Simulation summary

r2SCAN (on a learned potential's structures, which DFT didn't relax again where its forces were small, with any size correction from that potential's own relaxations) predicts that ZnIn2GeO6 (space group #146) has an activation barrier for oxygen vacancy migration in three dimensions of 1.20 eV.

DFT-r2SCAN gives V5Al4 (space group #139) a compression modulus of 130 GPa.

DFT-r2SCAN gives the (011) NbPtSi surface (space group #62) an electron work function of 3.9 eV.

HSE06 with spin-orbit coupling where it matters, at 300 K gives Y3GaO6 (space group #36) a conduction-band DOS effective mass from HSE06 of 0.47 m_e.

In experiments on Li2PdO3 (C2/m), the band gap is 2.29 eV (UV-vis diffuse reflectance). DFT-HSE06 gives Li2PdO3 (space group C2/m) a calculated energy gap of 3.2 eV.

r2SCAN+rVV10 predicts that half-Heusler HfCoBi has a compression modulus of 141 GPa.

DFT-r2SCAN gives a neutral vacancy on the Fe sublattice (V_{Fe}) in Hf3MnFe8 (space group #160) (iron-rich environment) a defect formation energy of 2.8 eV.

DFT-r2SCAN gives a neutral vacancy on the Ba sublattice (V_{Ba}) in BaPt3Ga2 (space group #191) (barium-rich environment) a defect formation energy of 2.8 eV.

HSE06, as a correction to r2SCAN+U+rVV10 predicts that the (100) NdCrO3 surface (space group #62) (against: GaAs) (remark: 4f levels left out) has an ionisation energy calculated with HSE06 of 6.45 eV and an EA (HSE06) of 2.04 eV.

DFT-r2SCAN predicts that LiYZn17 (space group #160) has a compression modulus of 85 GPa.

DFT-r2SCAN predicts that NiCuSb2 (space group #164) has a net magnetization of 0.0 μ_B/atom.

DFT-r2SCAN gives the (101) CrCoPt2 surface (space group #123) a surface formation energy of 2.2 J/m².

the study of adsorption in HSE06 (starting from r2SCAN's structures) predicts that the (101) surface of NiAgIn4 (space group P4/mmm) (slab: large) has a HSE06-calculated hydrogen adsorption energy ΔE_H of -0.218 eV, an E_ads of CO (HSE06) of -1.10 eV and a HSE06 adsorption energy difference E_ads(H) − E_ads(CO) of 0.88 eV.

DFT-r2SCAN predicts that BaSm2FeS5 (space group #140) (remark: 4f moments left out; the magnetic order is undecided) has a max. atomic moment of 3.23 μ_B, a saturation magnetisation μ_0M_s of 0.23 T, an unsigned degree of spin polarisation at EF of 100 % and an energy of the lowest non-ferromagnetic order relative to the ferromagnetic state of -2 meV per magnetic atom.

HSEsol predicts that B3 AlP has an average volume per atom of 20 Å³ per atom.

DFT-r2SCAN predicts that the (01-18) surface of MnRh4Ge2 (space group R-3m) has an electron work function of 4.6 eV.

RPA, on RPBE's structures gives the (001) surface of MoPt (space group Pmma) a ΔE_ads of CO at the RPA level of -1.18 eV.

DFT-HSE06 gives V3Si2O8 (space group #14) an average volume per atom of 11 Å³ per atom.

r2SCANh gives Sr24TiGe7O40 (space group #44) an average volume per atom of 15 Å³ per atom.

r2SCAN+rVV10 predicts that PbSi3Te4 (space group #221) has a compression modulus of 52 GPa.

DFT-r2SCAN gives the (101) K3PdHg2 surface (space group #62) a surface formation energy of 0.2 J/m².

DFT-r2SCAN predicts that the (331) cubic Laves phase LaAl2 surface (space group #227) has an electron work function of 3.1 eV.

DFT-r2SCAN gives the (310) surface of La2CrO6 (space group C2/c) (no spin) an ionization energy of 6.5 eV.

DFT-r2SCAN gives the (111) Sc2SbO surface (space group #59) a surface formation energy of 0.9 J/m².

r2SCAN+rVV10 gives ScInS3 (space group #141) (nonmagnetic calculation) a density ρ of 3.68 g/cm3 and a crystal binding energy relative to isolated atoms of 4.68 eV per atom.

DFT-r2SCAN gives Cu2CdSiO4 (space group #7) an average volume per atom of 12 Å³ per atom.

In experiments on Y2Be2GeO7 (P-421m), the volume is 10.94 Å³/atom (diffraction). DFT-r2SCAN predicts that melilite-type Y2Be2GeO7 has an average volume per atom of 11 Å³ per atom.

DFT-r2SCAN gives NbCoRu (space group #107) a max. atomic moment of 1.81 μ_B, a saturation magnetisation μ_0M_s of 0.50 T, an unsigned degree of spin polarisation at EF of 73 % and an energy of the lowest non-ferromagnetic order relative to the ferromagnetic state of 10 meV per magnetic atom.

DFT-r2SCAN predicts that Nowotny–Juza LiMgAs has an average volume per atom of 20 Å³ per atom.

DD-r2SCANH with spin-orbit coupling gives Ag2ZrSe3 (space group #12) a DD-r²SCANH Eg(min. direct) − Eg(fundamental) of 0.04 eV.

the study of doping limits (r2SCAN+rVV10, against HSE06's band edges) predicts that Cu2ZnSnTe2Se2 (space group #1) has a p-type Fermi level limit above Ev of -0.11 eV and an n-type doping limit below the conduction band minimum of 0.48 eV.

DFT-r2SCAN predicts that Zn2InPN4 (space group #7) has a me* of 0.27 m_e.